Simulation summary

r2SCAN+rVV10 predicts that rhombohedral LuCuCdZnTe4 [R3m] has a ΔEf of -0.7 eV atom⁻¹.
r2SCAN predicts that tetragonal BaAg4Al4(100) [I422] has a work function Φ of 3.0 eV.
r2SCAN+rVV10 predicts that Ge3SeS5 [P31m] has an atomic volume of 20 Å³/atom.
r2SCAN+rVV10 predicts that trigonal HgMoAsPSe2 [P3m1] has a calculated bandgap of 0.9 eV.
r2SCAN gives orthorhombic YAlS3(121) [Pnma] an ionization potential (IP) of 6.2 eV.
r2SCAN with the gap of HSE06, with independent particles predicts that triclinic GaAl3Se6 [P1] has a film extinction coefficient at 193 nm of 1.85 and a 193 nm refractive index (RI) of the film of 2.68.
r2SCAN+U gives TaMo2O6 [P42nm] a maximum atomic magnetic moment μ_max of 1.69 μ_B and a magnetisation μ0M of 0.00 T.
ensemble Monte Carlo (on r2SCAN's valleys corrected by HSE06) gives monoclinic YBiO4 [P2/c] (bands: hse06, direction: fastest, kelvin: 300, field: 300, length: 50) a maximum of the electron velocity–field curve of 1.79 10⁷ cm/s, a field strength at which the electron drift velocity rises to 90% of its maximum of 290 kV/cm, a drift velocity of electrons in an electric field of 300 kV/cm of 1.64 10⁷ cm/s, an average energy per electron in an electric field of 300 kV/cm of 0.152 eV, an average electron transit velocity for the first 50 nm traveled in a 300 kV/cm field of 1.60 10⁷ cm/s and an electron mobility parallel to the electric field (Monte Carlo) of 120 cm²/(V s).
r2SCAN predicts that Y2Ti3O9 [Pnma] has a shear modulus μ of 94 GPa and a Young's modulus of elasticity of 240 GPa.
r2SCAN predicts that tetragonal VTc4Si3 [I4/mcm] has a bulk modulus B of 270 GPa.
phonons alone in PBEsol, with the spins held in order, at 300 K predicts that tetragonal Fe3CoNi4 [P4/mmm] has a phonon contribution to the electrical resistivity at 300 K of 2.46 μΩ cm and a phonon-limited electron MFP at 300 K of 56.4 nm.
Meep, on r2SCAN predicts that cubic Bi3Ti3O11 [Pn-3] has a WGP ER (λ = 248 nm) of 39.1 dB and a wire-grid polarizer transmittance at 248 nm of 43 %.
In the lab, Si3N4 (P63/m) shows a volume of 10.42 Å³/atom (diffraction). r2SCAN gives willemite-II Si3N4 [I-43d] an atomic volume of 10 Å³/atom.
r2SCAN predicts that the (10-10) surface of Cu7Ge2 [P-62m] has a work function Φ of 4.6 eV.
perturbation theory (r2SCAN) gives TiFeCoAl [F-43m] (temperature: 300, bands: hse06, carriers: electrons, doping: 19) an electronic contribution to the dielectric constant as entered in AMSET of 35.6.
r2SCAN predicts that monoclinic lutetium hydride oxide(100) [P2_1/c] has an E_surf of 0.9 J m-2.
PBEsol predicts that orthorhombic LuNi2Cu2Be [Cmmm] has an atomic volume of 13 Å³/atom.
HSE06 with spin-orbit coupling where it matters, at 300 K gives Sc2CO [R-3m] a density of states effective mass for electrons mde with the HSE06 hybrid functional of 0.73 m0.
DD-RSH-CAM with spin-orbit coupling predicts that monoclinic Ca2NiPdO6 [C2/m] has a calculated DD-RSH-CAM Eg(min. direct) − Eg(fundamental) of 0.28 eV.
r2SCAN predicts that monoclinic LiAlSi7As2 [C2/m] has a volumetric mass density of 2.75 g/cm^3, an energy relative to the most stable decomposition products of 39 meV/atom and a cohesive energy of 4.16 eV atom⁻¹.
Measurements on Ba3(AsO4)2 (R-3m) find a density of 5.6 g/cm³ (trigonal). r2SCAN predicts that rhombohedral tribarium diarsenate [R-3m] has a volumetric mass density of 5.57 g/cm^3, an energy relative to the most stable decomposition products of -171 meV/atom and a cohesive energy of 5.18 eV atom⁻¹.
r2SCAN gives tetragonal trivanadium heptaoxide [I4/mmm] (remark: the magnetic order is undecided) a net magnetic moment μ of 0.1 μB/atom.
r2SCAN, harmonic predicts that Ti3O4 [Pnma] has a frequency of the lowest-lying optic mode at the Brillouin-zone centre (r²SCAN, imaginary taken as negative) of 136 1/cm, a highest optical phonon frequency at the Gamma point calculated with r2SCAN without LO/TO splitting of 676 1/cm, an ω_min at cell-doubling q-points (r2SCAN, negative if imaginary) of 84 1/cm, a wavenumber of the largest imaginary mode at the r²SCAN level (written as negative, 0 if absent) of 0 1/cm, a highest frequency in the r²SCAN phonon dispersion of 676 1/cm and a centre of gravity of the r²SCAN vibrational density of states of 416 1/cm.
r2SCAN gives trigonal PbTbF5 [P3m1] a r2SCAN high-frequency relative permittivity of 2.79.